Computed values

Within MACE-MPA-0+D3(BJ) (machine-learned potential), BeNaAgSiSe4 (space group I-4) (uniaxial strain ε = -1.6% along [110]) is found to have a V/N of 21.8 Å³ per atom.
Within DFT (PBEsol), ReWCr10 (space group C2/m) (remark: doubtful: it relaxed to a cell whose proportions differ from the given one's by over 8%) is found to have a net magnetic moment μ of 0.01 μB per atom.
Within DFT (PBEsol), ZrAlSe (space group P4/nmm) (fixed ZrGaSe cell) is found to have a lowest ω_opt(Γ) (< 0 if imaginary) of 96.25 cm-1.
ReO3-type WO3 (shear strain of +6.75% between the [001] and [110] directions) was studied in DFT (r2SCAN) (remark: without LO-TO splitting), where its highest-frequency Γ mode without LO–TO splitting equals 621 cm-1.
Within DFT (r2SCAN), Y6MoO12 (space group R-3) (uniaxial ε_[11-20] = +3%, ε⊥ = 0) is found to have a total energy per atom referenced to zero strain of 8.521 meV/atom and a σ (uniaxial, tension positive) of 6.449 GPa.
Within DFT (LDA), Be2Br3I (space group Cm) is found to have an E_form of -1.19 eV per atom.
MoSnS4 (space group I-4) was studied in r2SCAN+rVV10 (remark: doubtful: the gap is so narrow that the bands may be inverted), where its me* equals 0.32 m0.
KRbMg2Ag2Te4 (space group C222) was studied in DFT (PBEsol), where its bulk elastic modulus equals 24 GPa.
Within BLYP, D019 Fe3Sn (space group P63/mmc) (+0.5% uniaxial strain along [1-100]) is found to have a mean density of states in a window of roughly ±0.2 eV centred on EF of 0.617 states/eV per atom, a spin polarization around the Fermi energy of -8.93 % and a maximum local spin moment of 2.386 μ_B. When unstrained Fe3Sn (P63/mmc) is measured, the ordered moment is 2.27 μB (single crystal, for Fe, 2 K, SQUID saturation magnetisation per Fe).
MgTlO6I (space group P312) (at 8 GPa) was studied in hybrid DFT (HSE06), where its V/N equals 11.4 Å³ per atom.
MgZn3Te4 (space group P-43m) (+1.5% biaxial strain parallel to (110)) was studied in DD-RSH-CAM, where its calculated band gap equals 2.52 eV. When unstrained MgZn3Te4 (alloy, F-43m) is measured, the band gap is 2.4 eV (UV-vis-NIR transmittance).
Within DFT (LDA), TiPd2 (space group I4/mmm) is found to have an E_form of -0.65 eV per atom.
Within PET-OMat-S (machine-learned potential), Rh2CdHg3 (space group Cmmm) (uniaxial strain ε = +3% along [010]) (remark: without LO-TO splitting) is found to have a highest-frequency Γ mode without LO–TO splitting of 153 cm-1.
Within TPSS, Hg2SeTe (space group Pmn21) is found to have a V/N of 33.6 Å³ per atom.
Within PET-OMat-S (machine-learned potential), Mg2NiPd (space group Fm-3m) (remark: without LO-TO splitting) is found to have a highest-frequency Γ mode without LO–TO splitting of 297 cm-1.
Within SevenNet-0 (machine-learned potential), Mg2CoSn (space group P63/mmc) (uniaxial ε_[11-20] = +2%, ε⊥ = 0) is found to have a lowest ω_opt(Γ) (< 0 if imaginary) of 78.15 cm-1.
NbAl (space group Fd-3m) (fixed WAl cell) was studied in vdW-DF2, where its lowest ω_opt(Γ) (< 0 if imaginary) equals 216.8 cm-1.
Sr2AuSb (space group Fm-3m) was studied in DFT (PBEsol), where its E_form equals -0.91 eV per atom.
V2B3 (space group Cmcm) (uniaxial ε_[100] = +3%, ε⊥ = 0) was studied in DFT (r2SCAN), where its mean density of states in a window of roughly ±0.2 eV centred on EF equals 0.403 states/eV per atom, its total energy per atom referenced to zero strain equals 11.32 meV/atom and its σ (uniaxial, tension positive) equals 14.17 GPa.
Within HSE06+D3(BJ), As4SO3 (space group P1) (remark: doubtful: it includes the strain energy of another functional's geometry) is found to have an E_form of -0.43 eV per atom.
Within DFT (PBEsol), half-Heusler TiIrSb (space group F-43m) (-2.4% uniaxial strain along [110]) is found to have a V/N of 18.8 Å³ per atom.
Within r2SCAN+D3(BJ), TiSnPtS6 (space group R3) is found to have an a of 6.125 Å, a c lattice constant of 17.27 Å, a ρ of 4.918 g/cm^3, a mean nearest-neighbour distance of 2.411 Å, a min. S–1NN distance of 2.391 Å and a maximum first-shell bond length around sulfur of 2.580 Å.
wurtzite BP (+1.5% biaxial strain parallel to (11-20)) was studied in hybrid DFT (HSE06), where its strain along the (11-20) plane normal equals -0.270 %.
VCuAl2 (space group P4/mmm) was studied in DFT (PBEsol), where its lowest ω_opt(Γ) (< 0 if imaginary) equals 184.2 cm-1, its phonon-induced electrical resistivity parallel to the basal plane at 300 K equals 9.829 μΩ-cm, its phonon contribution to the c-axis resistivity at 300 K equals 8.234 μΩ-cm, its λ equals 0.122 and its electronic MFP λe (T = 300 K) equals 18.90 nm.